Computed values

1. C6H4ClN3 in P-1, at 1.5 GPa: r2SCAN+D3(BJ) mean atomic volume 9.6 Å^3/atom; vs experiment: C6H4ClN3 (P-1) at ambient pressure: volume = 10.63 Å³/atom (100 K, diffraction)
2. ZnNi₈ in I4/mmm: PET-OMat-S (machine-learned potential) mean atomic volume 11.0 Å^3/atom
3. In₆N₄PAs in P3m1, under biaxial strain of +2% in the (0001) plane: mBEEF mean atomic volume 19.5 Å^3/atom
4. Pt₃MoSi₂ in P4/mmm: optB88-vdW mean atomic volume 15.1 Å^3/atom
5. Rh₂NiGe₃ in P3̄m1: PET-OMat-S (machine-learned potential) mean atomic volume 14.3 Å^3/atom
6. CrNb₃MoN₅ in Imm2: DFT (PBEsol) mean atomic volume 10.0 Å^3/atom
7. Al₈Au in I4/mmm, under biaxial strain of +1.5% in the (100) plane: DFT (PBEsol) mean atomic volume 16.5 Å^3/atom
8. Sr2CuZn2Sb3 in P63/mmc, at 1 GPa: DFT (PBEsol) mean atomic volume 25.5 Å^3/atom